Computed values

Q: What does DFT (PBEsol) give for RuPdNi2Ge4 (ruthenium palladium nickel germanide) (space group Pm, #6)?
A: The lattice constant a is 5.678 Å, the lattice constant b is 3.221 Å, the lattice constant c is 6.210 Å, the density is 8.997 g/cm³, the mean distance to the nearest neighbour is 2.399 Å and the β of the conventional cell is 90.20 °.

Task: estimate the DFT (PBEsol) result for Ca3LaTa3O12 (calcium lanthanum tantalum oxide) (space group R3m, #160) (constrained to the Sr3LaTa3O12 lattice).
Answer: mean distance to the nearest neighbour 2.042 Å and mean distance from the Ca site to its 12 nearest neighbours 2.811 Å

Task: estimate the SCAN result for double perovskite Sr2AlTaO6 (remark: doubtful: it includes the strain energy of another functional's geometry).
Answer: formation energy -3.42 eV/atom

Q: What does DFT (LDA) give for AgCuSn (space group I4/mmm)?
A: The density of states within about 0.2 eV of the Fermi level is 0.316 states/eV per atom.

Task: estimate the DFT (PBEsol) result for HFeSe2 (space group Cmcm, #63).
Answer: magnetic moment 0.15 μB/atom

Q: What does DFT (LDA) give for corundum-type In2O3?
A: The formation energy is -1.93 eV/atom.
Experiment gives it a formation enthalpy of -925.92 kJ/mol (α, 298 K).

Task: estimate the DFT (LDA) result for beta-pyrochlore RbOs2O6.
Answer: density of states within about 0.4 eV of the Fermi level 0.605 states/eV per atom

Task: estimate the revPBE result for Ni2ZnPb intermetallic (space group Fm-3m, #225).
Answer: formation energy 0.10 eV/atom

Task: estimate the DFT (LDA) result for Na3LiZn2S4 (space group Imm2).
Answer: electron effective mass 0.22 m_e

Task: estimate the DFT (PBEsol) result for V2IrNiSi2 (space group R3m).
Answer: volume 14.6 Å³/atom

Q: What does revTPSS give for MgCu2-type CaAl2?
A: The volume is 21.1 Å³/atom.
Measurements on it find a volume of 21.49 Å³/atom (diffraction).

Q: What does PET-OMat-S (machine-learned potential) give for CoAuZn2 intermetallic (space group P4/mmm, #123) (remark: without LO-TO splitting)?
A: The highest zone-center phonon is 216 cm-1.